DFT results

Crystal	Symmetry	Case	experimental value	Theory	Remark	Result
SnPtO4 (tin platinum oxide)	Cmmm, #65	(100) biaxial strain, ε = +1.5%	-	HSE06	-	calculated smallest direct gap 1.392 eV; energy relative to the unstrained cell 9.508 meV/atom; mean in-plane stress, positive in tension 8.616 GPa
In3Al3P5Sb	P3m1	-	-	LAK	doubtful: the gap is so narrow that the bands may be crossed or inverted	calculated smallest direct gap 0.312 eV
Zr2SnS2Se4	P3m1	-	-	HSE03	-	calculated smallest direct gap 1.334 eV
carbon dioxide-III	Cmce, #64	-	-	TASK	-	calculated smallest direct gap 9.512 eV
Cd5Zn2Se3Te4	R3m, #160	-	-	PBEsol	-	calculated smallest direct gap 0.170 eV
LiAgGa2Sn2Se8	Imm2, #44	in the unit cell of LiAgAl2Sn2Se8	-	HSE06	-	calculated smallest direct gap 1.101 eV
La-Cu-Bi compound La3Cu3Bi4	I-43d, #220	-	-	HSE06	-	calculated smallest direct gap 0.664 eV
La2CF2	R-3m, #166	-	-	r2SCANh	-	calculated smallest direct gap 1.544 eV
silicon diselenide	P-3m1, #164	(0001) biaxial strain, ε = +0.75%	-	HSE06+D3	-	calculated smallest direct gap 1.901 eV; hole mass (harmonic mean over directions) 0.357 m_e; energy relative to the unstrained cell 1.598 meV/atom; mean in-plane stress, positive in tension 1.498 GPa
BaBe2ZnB2O6F2	P-3	-	-	PBE0	-	calculated smallest direct gap 8.145 eV
Na3InCl6 (sodium indium chloride)	R3, #146	at p = 1 GPa	-	DD-r2SCANH	-	calculated smallest direct gap 7.322 eV
C8H7SbTe2	P2_1, #4	-	-	HSE06+D3(BJ)	-	calculated smallest direct gap 1.108 eV
Na3VSSe3	R3m, #160	in the unit cell of Ag3VSSe3	-	TASK	-	calculated smallest direct gap 2.341 eV
Sn4CdS4Te	I4/m, #87	in the unit cell of Pb4CdS4Te	-	HSE06	-	calculated smallest direct gap 1.324 eV
Tl2S5	C2/m	-	-	HSE06	-	calculated smallest direct gap 1.423 eV
carbon ditelluride	Cmce, #64	-	-	HSE06+D3(BJ)	-	calculated smallest direct gap 0.916 eV
Cs4ZnCdSb2H2	Pm	+0.5% uniaxial strain along [001]	-	PBEsol0	-	calculated smallest direct gap 2.530 eV
La3NbO7	Pnma	+2.4% biaxial strain in the (100) plane	-	HISS	-	calculated smallest direct gap 5.235 eV
C2Cl4N3P	Cmcm, #63	-	-	HSE06+D3	-	calculated smallest direct gap 4.968 eV; hole mass (harmonic mean over directions) 1.851 m_e
germanium carbide	R3m, #160	in the unit cell of SiC	-	mBJ	-	calculated smallest direct gap 4.479 eV
LaYGeN2O2	P3m1, #156	-	-	HSE06	-	calculated smallest direct gap 2.768 eV; hole mass (harmonic mean over directions) 2.056 m_e
Mg3InN3	P63/mmc	-	-	r2SCANh	-	calculated smallest direct gap 0.841 eV
tantalum pentoxide	C2/m, #12	uniaxial strain ∥ [001]: +2.4%	unstrained Ta2O5 (Amm2): band gap = 4.0 eV (powder, diffuse reflectance)	vdW-DF3-opt2	-	calculated smallest direct gap 3.481 eV
ordered GeSe0.75Te0.25	Pm, #6	-	-	GW (G0W0@r2SCAN)	-	calculated smallest direct gap 1.264 eV